Fe2O3 (R-3) by r2SCAN+U -> formation energy from the elements -1.62 eV per atom; vs observed: Fe2O3 (hexagonal hematite, R-3c): formation enthalpy -823 kJ/mol (thermochemical tables)
cubic ScCo$_2$P (Fm-3m) by r2SCAN+rVV10 -> formation energy from the elements -0.51 eV per atom